First-principles data

PET-OMAD-S (machine-learned potential) predicts that thallium gallium telluride (I4/mcm, No. 140) has a volume of 29 Å³/atom. Experiment gives TlGaTe2 (I4/mcm) a volume of 30.48 Å³/atom (diffraction).
GFN1-xTB (tight binding) gives Ge4Si (C2/m, No. 12) ((100) plane strained biaxially by -1.6%) a volume of 23 Å³/atom.
PET-OMat-S (machine-learned potential) gives Li4GeSiTe6 (Cm, No. 8) a volume of 31 Å³/atom.
rev-vdW-DF2 gives AlTiGeN (P-6m2) (-1% biaxial strain in the (0001) plane) a volume of 16 Å³/atom.
r²SCAN gives GeSiC2 (P3m1, No. 156) a volume of 11 Å³/atom.
GFN1-xTB (tight binding) gives InGa2N3 (P63mc) (-1.5% biaxial strain in the (0001) plane) a volume of 14 Å³/atom.
PET-OMAD-S+D3(BJ) (machine-learned potential) predicts that Ag3SI (R32) has a volume of 22 Å³/atom. Experimentally, Ag3SI (R3) has a volume of 23.06 Å³/atom (diffraction).
WC predicts that zinc telluride (R3m, No. 160) has a volume of 29 Å³/atom. In the lab, ZnTe (F-43m) shows a volume of 28.22 Å³/atom (diffraction).